Computed values

1. β-Sn, at 4 GPa: DFT-LDA N(E) within ~0.2 eV of EF 0.440 states/eV per atom, Fermi velocity averaged over the Fermi surface 13.34 10⁵ m/s
2. SbAl [Pmmn]: PBE+rVV10L N(E) within ~0.2 eV of EF 0.442 states/eV per atom, Fermi velocity averaged over the Fermi surface 8.807 10⁵ m/s
3. rock-salt LaSe, +1.5% biaxial strain in the (001) plane: DFT (PBEsol) N(E) within ~0.2 eV of EF 0.622 states/eV per atom, Fermi velocity averaged over the Fermi surface 6.581 10⁵ m/s, direction-averaged Drude plasma frequency 5.359 eV, Drude ħω_p (ab-plane component) 5.293 eV, intraband plasma frequency ωp (E ∥ c) 5.487 eV, directionally averaged resistivity–mean free path product 12.06 10⁻¹⁶ Ω m²
4. NaHg2 [P6/mmm]: DFT-LDA N(E) within ~0.2 eV of EF 0.301 states/eV per atom, Fermi velocity averaged over the Fermi surface 10.33 10⁵ m/s
5. NiCu3 [P-6m2]: DFT (PBEsol) N(E) within ~0.2 eV of EF 0.508 states/eV per atom, Fermi velocity averaged over the Fermi surface 5.458 10⁵ m/s, direction-averaged Drude plasma frequency 6.393 eV, Drude ħω_p (ab-plane component) 6.721 eV, intraband plasma frequency ωp (E ∥ c) 5.679 eV, directionally averaged resistivity–mean free path product 7.231 10⁻¹⁶ Ω m²
6. CrB-type TaB: DFT (PBEsol) N(E) within ~0.2 eV of EF 0.207 states/eV per atom, Fermi velocity averaged over the Fermi surface 6.563 10⁵ m/s, direction-averaged Drude plasma frequency 5.130 eV, directionally averaged resistivity–mean free path product 14.00 10⁻¹⁶ Ω m²
7. W3Re [P42/mmc]: DFT (PBE) N(E) within ~0.2 eV of EF 0.770 states/eV per atom
8. Nb [Im-3m]: DFT (PBEsol) N(E) within ~0.2 eV of EF 1.495 states/eV per atom, Fermi velocity averaged over the Fermi surface 5.695 10⁵ m/s, direction-averaged Drude plasma frequency 9.374 eV, directionally averaged resistivity–mean free path product 3.861 10⁻¹⁶ Ω m² [expt.: plasma energy = 7.21 eV (from infrared Drude fit, optical), product of resistivity and mean free path = 3.7 10⁻¹⁶ Ω m² (the empirical constant of Goodman and Kuhn)]
9. BAlSb2 [R3m]: DFT (PBEsol) N(E) within ~0.2 eV of EF 0.079 states/eV per atom, polycrystalline shear modulus in the Voigt-Reuss-Hill approximation 38.99 GPa, VRH Young's modulus 97.96 GPa, second-order elastic constant C11 112.8 GPa, second-order elastic constant C12 34.80 GPa, second-order elastic constant C13 38.39 GPa
10. B2 TiRu [Pm-3m]: r2SCAN meta-GGA N(E) within ~0.2 eV of EF 0.225 states/eV per atom, Fermi velocity averaged over the Fermi surface 7.493 10⁵ m/s, polycrystalline shear modulus in the Voigt-Reuss-Hill approximation 118.7 GPa, VRH Young's modulus 303.7 GPa, second-order elastic constant C11 456.2 GPa, second-order elastic constant C12 116.3 GPa
11. CrB-type CaSi: r2SCAN meta-GGA N(E) within ~0.2 eV of EF 0.369 states/eV per atom, direction-averaged Drude plasma frequency 2.707 eV, directionally averaged resistivity–mean free path product 31.27 10⁻¹⁶ Ω m²
12. MoP [P-6m2]: DFT (PBEsol) N(E) within ~0.2 eV of EF 0.386 states/eV per atom, Fermi velocity averaged over the Fermi surface 6.273 10⁵ m/s, polycrystalline shear modulus in the Voigt-Reuss-Hill approximation 145.8 GPa, VRH Young's modulus 363.3 GPa, second-order elastic constant C11 366.8 GPa, second-order elastic constant C12 132.2 GPa
13. LaCu2 [P6/mmm], +2.4% uniaxial strain along [0001], other dimensions held: DFT (PBEsol) N(E) within ~0.2 eV of EF 0.606 states/eV per atom, Fermi velocity averaged over the Fermi surface 5.442 10⁵ m/s, direction-averaged Drude plasma frequency 5.171 eV, Drude ħω_p (ab-plane component) 5.588 eV, intraband plasma frequency ωp (E ∥ c) 4.215 eV, directionally averaged resistivity–mean free path product 11.18 10⁻¹⁶ Ω m²
14. rock-salt HfC [Fm-3m]: DFT (PBE) N(E) within ~0.2 eV of EF 0.141 states/eV per atom, polycrystalline shear modulus in the Voigt-Reuss-Hill approximation 183.7 GPa, VRH Young's modulus 439.4 GPa, second-order elastic constant C11 515.0 GPa, second-order elastic constant C12 103.5 GPa, second-order elastic constant C44 170.4 GPa [expt.: shear modulus = 193 GPa (polycrystal, 298 K, C/Hf 0.967, adjusted to zero porosity), Young's modulus = 424 GPa (rock salt), C11 = 500 GPa, C12 = 114 GPa (B1 NaCl, 298 K), C44 = 180 GPa (B1 NaCl, 298 K)]
15. ScAl3 [Pm-3m], on the lattice of RhAl3: DFT (PBEsol) N(E) within ~0.2 eV of EF 0.258 states/eV per atom, polycrystalline shear modulus in the Voigt-Reuss-Hill approximation 121.1 GPa, VRH Young's modulus 294.9 GPa, second-order elastic constant C11 311.5 GPa, second-order elastic constant C12 105.2 GPa, second-order elastic constant C44 134.8 GPa [expt.: unstrained ScAl3 (L1_2, Pm-3m): shear modulus = 68 GPa (298 K), Young's modulus = 166 GPa (298 K)]
16. tetragonal Pt2Si, at 1.5 GPa: DFT (PBEsol) N(E) within ~0.2 eV of EF 0.247 states/eV per atom, Fermi velocity averaged over the Fermi surface 10.50 10⁵ m/s, direction-averaged Drude plasma frequency 7.248 eV, Drude ħω_p (ab-plane component) 6.044 eV, intraband plasma frequency ωp (E ∥ c) 9.195 eV, directionally averaged resistivity–mean free path product 10.88 10⁻¹⁶ Ω m²
17. AuCu3-type YIn3 [Pm-3m], at 4 GPa: DFT (PBE) N(E) within ~0.2 eV of EF 0.444 states/eV per atom
18. body-centered cubic Pb: r2SCAN meta-GGA N(E) within ~0.2 eV of EF 0.565 states/eV per atom, Fermi velocity averaged over the Fermi surface 13.81 10⁵ m/s
19. NaTl-type LiCd: PW91 N(E) within ~0.2 eV of EF 0.340 states/eV per atom, Fermi velocity averaged over the Fermi surface 10.06 10⁵ m/s
20. L12 Zr3Al, at 6 GPa: DFT (PBE) N(E) within ~0.2 eV of EF 0.703 states/eV per atom, Fermi velocity averaged over the Fermi surface 3.490 10⁵ m/s
21. RuIrAgMo [P3m1]: DFT-LDA N(E) within ~0.2 eV of EF 0.735 states/eV per atom, Fermi velocity averaged over the Fermi surface 4.886 10⁵ m/s
22. Hf2Pd [I4/mmm], -1% biaxial strain in the (001) plane: PBE+SOC N(E) within ~0.2 eV of EF 0.634 states/eV per atom, Fermi velocity averaged over the Fermi surface 4.496 10⁵ m/s
23. TiTaGe2 [P4mm]: DFT (PBEsol) N(E) within ~0.2 eV of EF 0.581 states/eV per atom, Fermi velocity averaged over the Fermi surface 5.254 10⁵ m/s, polycrystalline shear modulus in the Voigt-Reuss-Hill approximation 83.85 GPa, VRH Young's modulus 211.6 GPa, second-order elastic constant C11 218.4 GPa, second-order elastic constant C12 90.74 GPa
24. Ti2RuCu [P4/mmm]: DFT (PBEsol) N(E) within ~0.2 eV of EF 0.957 states/eV per atom, Fermi velocity averaged over the Fermi surface 2.673 10⁵ m/s, polycrystalline shear modulus in the Voigt-Reuss-Hill approximation 67.77 GPa, VRH Young's modulus 180.8 GPa, second-order elastic constant C11 284.9 GPa, second-order elastic constant C12 146.4 GPa
25. CaF2-type PtGa2: DFT (PBEsol) N(E) within ~0.2 eV of EF 0.378 states/eV per atom, Fermi velocity averaged over the Fermi surface 10.62 10⁵ m/s, polycrystalline shear modulus in the Voigt-Reuss-Hill approximation 22.80 GPa, VRH Young's modulus 64.62 GPa, second-order elastic constant C11 150.9 GPa, second-order elastic constant C12 119.3 GPa
26. CuAl3 [I4/mmm]: DFT (PBEsol) N(E) within ~0.2 eV of EF 0.338 states/eV per atom, Fermi velocity averaged over the Fermi surface 12.70 10⁵ m/s, polycrystalline shear modulus in the Voigt-Reuss-Hill approximation 36.75 GPa, VRH Young's modulus 98.27 GPa, second-order elastic constant C11 168.5 GPa, second-order elastic constant C12 75.48 GPa
27. Nb3Rh [Pm-3n]: DFT (PBEsol) (remark: doubtful) N(E) within ~0.2 eV of EF 0.768 states/eV per atom
28. epsilon-TiH2 [I4/mmm]: rSCAN N(E) within ~0.2 eV of EF 0.343 states/eV per atom
29. cubic Laves phase YIr2: r2SCAN meta-GGA N(E) within ~0.2 eV of EF 0.559 states/eV per atom
30. AgAl3 [I4/mmm]: r2SCAN meta-GGA N(E) within ~0.2 eV of EF 0.310 states/eV per atom, Fermi velocity averaged over the Fermi surface 13.95 10⁵ m/s
31. fluorite-type CoSi2, +0.75% uniaxial strain along [001]: r2SCAN meta-GGA N(E) within ~0.2 eV of EF 0.322 states/eV per atom, Fermi velocity averaged over the Fermi surface 7.853 10⁵ m/s, direction-averaged Drude plasma frequency 6.511 eV, Drude ħω_p (ab-plane component) 6.488 eV, intraband plasma frequency ωp (E ∥ c) 6.556 eV, directionally averaged resistivity–mean free path product 9.430 10⁻¹⁶ Ω m² [expt.: unstrained CoSi2 (Fm-3m): plasma energy = 5.8 eV (optical)]
32. bcc Li, -1.6% biaxial strain in the (001) plane: DFT-LDA N(E) within ~0.2 eV of EF 0.480 states/eV per atom, Fermi velocity averaged over the Fermi surface 8.194 10⁵ m/s, direction-averaged Drude plasma frequency 6.834 eV, Drude ħω_p (ab-plane component) 6.856 eV, intraband plasma frequency ωp (E ∥ c) 6.792 eV, directionally averaged resistivity–mean free path product 8.997 10⁻¹⁶ Ω m² [expt.: unstrained Li (Im-3m): plasma energy = 6.4 eV (Drude fit to optical data)]